DFT results

TaNb5AsP5 [Imm2, #44] by DFT-r2SCAN -> lattice parameter along the a axis 3.349 Å, b-axis lattice constant 3.358 Å, lattice parameter c 34.58 Å, mass per unit volume 7.475 g/cm^3, nearest-neighbor distance averaged over all atoms 2.544 Å
Sc4O4I3Br [Cm] by r2SCAN+D3(BJ) -> lattice parameter along the a axis 18.98 Å, b-axis lattice constant 3.836 Å, lattice parameter c 7.143 Å, mass per unit volume 4.504 g/cm^3, nearest-neighbor distance averaged over all atoms 2.385 Å, interaxial angle β in the conventional cell 92.30 °
HfSeH2 [R3m, #160], -0.75% biaxial strain in the (0001) plane by DFT-HSE06 -> lattice parameter along the a axis 3.447 Å, lattice parameter c 13.73 Å, mass per unit volume 9.153 g/cm^3, nearest-neighbor distance averaged over all atoms 2.158 Å, shortest Se nearest-neighbour distance 2.562 Å, distance from selenium to the furthest atom in its first coordination sphere 3.183 Å
half-Heusler VCoSb, at 2.5 GPa by DFT-r2SCAN (remark: doubtful) -> lattice parameter along the a axis 5.775 Å, mass per unit volume 7.987 g/cm^3, nearest-neighbor distance averaged over all atoms 2.501 Å, avg. NN distance at the Co site (8 neighbors) 2.501 Å [observed: VCoSb (half-Heusler, F-43m) at ambient pressure: a = 5.801 Å]
V4Mo [R-3m, #166], at 4 GPa by DFT-r2SCAN -> lattice parameter along the a axis 4.228 Å, lattice parameter c 13.02 Å, mass per unit volume 7.408 g/cm^3, nearest-neighbor distance averaged over all atoms 2.564 Å, shortest V nearest-neighbour distance 2.549 Å, distance from vanadium to the furthest atom in its first coordination sphere 3.027 Å
lanthanum yttrium oxide (LaYO3) [P-3m1, #164], -1% uniaxial strain along [0001] by DFT-r2SCAN -> lattice parameter along the a axis 3.808 Å, lattice parameter c 11.87 Å, mass per unit volume 6.148 g/cm^3, nearest-neighbor distance averaged over all atoms 2.345 Å, shortest La nearest-neighbour distance 2.310 Å, distance from lanthanum to the furthest atom in its first coordination sphere 2.679 Å
ordered Sn0.5Ge0.5S0.5Te0.5 [R3m, #160], +1.6% biaxial strain in the (0001) plane by DFT-PBEsol -> lattice parameter along the a axis 4.174 Å, lattice parameter c 20.15 Å, mass per unit volume 5.750 g/cm^3, nearest-neighbor distance averaged over all atoms 2.807 Å, shortest S nearest-neighbour distance 2.761 Å, distance from sulfur to the furthest atom in its first coordination sphere 2.921 Å
LiAgGa2Se4 [I-4, #82] by DFT-r2SCAN -> lattice parameter along the a axis 5.949 Å, lattice parameter c 10.90 Å, mass per unit volume 4.908 g/cm^3, nearest-neighbor distance averaged over all atoms 2.463 Å
HfMoZrCN2 [Cmcm, #63], at 4 GPa by DFT-r2SCAN -> lattice parameter along the a axis 4.507 Å, b-axis lattice constant 13.50 Å, lattice parameter c 4.487 Å, mass per unit volume 9.867 g/cm^3, nearest-neighbor distance averaged over all atoms 2.204 Å, shortest N nearest-neighbour distance 2.213 Å
Cs2RbAlF6 [Fm-3m] by DFT-r2SCAN -> lattice parameter along the a axis 9.032 Å, mass per unit volume 4.437 g/cm^3, nearest-neighbor distance averaged over all atoms 2.189 Å
CaIrO3-type magnesium metagermanate, +1% biaxial strain in the (100) plane by DFT-r2SCAN -> lattice parameter along the a axis 2.804 Å, b-axis lattice constant 9.435 Å, lattice parameter c 7.000 Å, mass per unit volume 5.199 g/cm^3, nearest-neighbor distance averaged over all atoms 1.936 Å, shortest O nearest-neighbour distance 1.909 Å [observed: unstrained MgGeO3 (ilmenite, R-3): density 4.97 g/cm³]
TeP2O6F2 [P-3, #147] by HSE06+D3 -> lattice parameter along the a axis 5.213 Å, mass per unit volume 3.352 g/cm^3, nearest-neighbor distance averaged over all atoms 1.574 Å
yttrium scandate (YScO3) [Imma, #74], at 5 GPa by DFT-r2SCAN -> lattice parameter along the a axis 5.542 Å, b-axis lattice constant 7.994 Å, lattice parameter c 5.485 Å, mass per unit volume 4.971 g/cm^3, nearest-neighbor distance averaged over all atoms 2.089 Å, shortest Sc nearest-neighbour distance 2.044 Å [observed: YScO3 (perovskite, Pnma) at ambient pressure: density 4.931 g/cm³ (from unit-cell volume)]
Ni5Al3 [Cmmm, #65] by DFT-r2SCAN -> lattice parameter along the a axis 6.581 Å, b-axis lattice constant 7.393 Å, lattice parameter c 3.728 Å, mass per unit volume 6.855 g/cm^3, nearest-neighbor distance averaged over all atoms 2.429 Å [observed: density 6.7 g/cm³]
AlGaTe3 [Cc, #9] by DFT-HSE06 -> lattice parameter along the a axis 7.426 Å, b-axis lattice constant 12.66 Å, lattice parameter c 7.424 Å, mass per unit volume 4.902 g/cm^3, nearest-neighbor distance averaged over all atoms 2.596 Å, interaxial angle β in the conventional cell 111.4 °
zinc sulphide (ZnS) [P6_3mc, #186] by DFT-r2SCAN -> lattice parameter along the a axis 3.810 Å, lattice parameter c 49.80 Å, mass per unit volume 4.134 g/cm^3, nearest-neighbor distance averaged over all atoms 2.333 Å, shortest Zn nearest-neighbour distance 2.333 Å, distance from zinc to the furthest atom in its first coordination sphere 2.338 Å [observed: a = 3.82, c = 50.08 Å (16-layer polytype, diffraction); ZnS (wurtzite, P63mc): density 4 g/cm³]
ordered Hf0.5Zr0.5O2 [Pmn2_1, #31] by DFT-r2SCAN -> lattice parameter along the a axis 3.333 Å, b-axis lattice constant 5.559 Å, lattice parameter c 6.483 Å, mass per unit volume 9.226 g/cm^3, nearest-neighbor distance averaged over all atoms 2.142 Å, shortest Hf nearest-neighbour distance 2.131 Å
ordered Cs1.5K0.5AgP [Pm, #6] by DFT-r2SCAN -> lattice parameter along the a axis 6.557 Å, b-axis lattice constant 6.233 Å, lattice parameter c 6.872 Å, mass per unit volume 4.424 g/cm^3, nearest-neighbor distance averaged over all atoms 3.026 Å, interaxial angle β in the conventional cell 107.0 °
VW2CN2 [C2, #5], at 5 GPa by DFT-r2SCAN -> lattice parameter along the a axis 6.218 Å, b-axis lattice constant 4.905 Å, lattice parameter c 3.951 Å, mass per unit volume 13.22 g/cm^3, nearest-neighbor distance averaged over all atoms 2.125 Å, shortest C nearest-neighbour distance 2.129 Å
PdSn2 [Fm-3m, #225] by DFT-r2SCAN -> lattice parameter along the a axis 6.488 Å, mass per unit volume 8.364 g/cm^3, nearest-neighbor distance averaged over all atoms 2.809 Å, mean Sn–neighbor distance (4 nearest neighbors) 2.809 Å
InGaS3 [Cmc21], +1.5% biaxial strain in the (010) plane by r2SCAN+D3(BJ) -> lattice parameter along the a axis 3.819 Å, b-axis lattice constant 19.00 Å, lattice parameter c 6.247 Å, mass per unit volume 4.113 g/cm^3, nearest-neighbor distance averaged over all atoms 2.340 Å, shortest Ga nearest-neighbour distance 2.244 Å [observed: InGaS3 (Cmc21): a = 3.811, b = 19.06, c = 6.194 Å (on the paper's own axes)]
Hf2ZnN [R-3m, #166], +2.4% biaxial strain in the (0001) plane by DFT-r2SCAN -> lattice parameter along the a axis 3.292 Å, lattice parameter c 20.24 Å, mass per unit volume 11.44 g/cm^3, nearest-neighbor distance averaged over all atoms 2.412 Å, shortest N nearest-neighbour distance 2.260 Å, distance from nitrogen to the furthest atom in its first coordination sphere 2.260 Å
ordered Mg0.6Zn0.4S0.6Se0.4 [R3m, #160], at 3 GPa by DFT-r2SCAN -> lattice parameter along the a axis 3.951 Å, lattice parameter c 48.29 Å, mass per unit volume 3.493 g/cm^3, nearest-neighbor distance averaged over all atoms 2.373 Å, shortest Zn nearest-neighbour distance 2.307 Å, distance from zinc to the furthest atom in its first coordination sphere 2.427 Å
Cs2WO2S2 [C2/c, #15], -0.75% biaxial strain in the (001) plane by DFT-r2SCAN -> lattice parameter along the a axis 11.92 Å, b-axis lattice constant 7.684 Å, mass per unit volume 4.466 g/cm^3, nearest-neighbor distance averaged over all atoms 2.268 Å, shortest W nearest-neighbour distance 1.759 Å, distance from tungsten to the furthest atom in its first coordination sphere 1.759 Å
1T-TiSe2 [P-3m1] by r2SCAN+D3(BJ) -> lattice parameter along the a axis 3.531 Å, lattice parameter c 6.055 Å, mass per unit volume 5.226 g/cm^3, nearest-neighbor distance averaged over all atoms 2.545 Å, mean Se–neighbor distance (3 nearest neighbors) 2.545 Å [observed: a = 3.541, c = 5.986 Å (CdI2 type), density 5.26 g/cm³ (hexagonal)]
Li2CaMgBr4Cl2 [P1, #1], -2% uniaxial strain along [010] by DFT-r2SCAN -> lattice parameter along the a axis 6.702 Å, b-axis lattice constant 6.666 Å, lattice parameter c 7.311 Å, mass per unit volume 3.169 g/cm^3, nearest-neighbor distance averaged over all atoms 2.547 Å, shortest Ca nearest-neighbour distance 2.703 Å
KScHf2O6 [Imm2, #44] by DFT-HSE06 -> lattice parameter along the a axis 5.850 Å, b-axis lattice constant 7.869 Å, lattice parameter c 5.535 Å, mass per unit volume 6.999 g/cm^3, nearest-neighbor distance averaged over all atoms 2.088 Å
antiperovskite Sr3SnO [Pm-3m, #221] by DFT-r2SCAN -> lattice parameter along the a axis 5.147 Å, mass per unit volume 4.842 g/cm^3, nearest-neighbor distance averaged over all atoms 2.787 Å [observed: a = 5.139 Å (cubic antiperovskite, single crystal, literature diffraction value), density 4.78 g/cm³ (perovskite type)]
FeGa2Te4 [P-42m, #111], -2.4% uniaxial strain along [001] by DFT-r2SCAN (remark: not the ground state) -> lattice parameter along the a axis 5.959 Å, lattice parameter c 6.001 Å, mass per unit volume 5.500 g/cm^3, nearest-neighbor distance averaged over all atoms 2.628 Å, shortest Ga nearest-neighbour distance 2.647 Å, distance from gallium to the furthest atom in its first coordination sphere 2.647 Å
wurtzite InP [P63mc], -1.6% biaxial strain in the (11-20) plane by DFT-r2SCAN -> lattice parameter along the a axis 4.131 Å, lattice parameter c 6.734 Å, mass per unit volume 4.797 g/cm^3, nearest-neighbor distance averaged over all atoms 2.534 Å, shortest P nearest-neighbour distance 2.534 Å, distance from phosphorus to the furthest atom in its first coordination sphere 2.545 Å [observed: InP (P63mc): a = 4.142, c = 6.801 Å (nanostructure, X-ray diffraction); unstrained InP (F-43m): density 4.79 g/cm³ (theoretical density)]
Mg2PbS3 [P-3m1, #164] by DFT-r2SCAN -> lattice parameter along the a axis 3.833 Å, lattice parameter c 9.669 Å, mass per unit volume 4.751 g/cm^3, nearest-neighbor distance averaged over all atoms 2.686 Å
Ti4Si2CN [P-3m1] by DFT-r2SCAN -> lattice parameter along the a axis 3.011 Å, lattice parameter c 12.79 Å, mass per unit volume 4.526 g/cm^3, nearest-neighbor distance averaged over all atoms 2.239 Å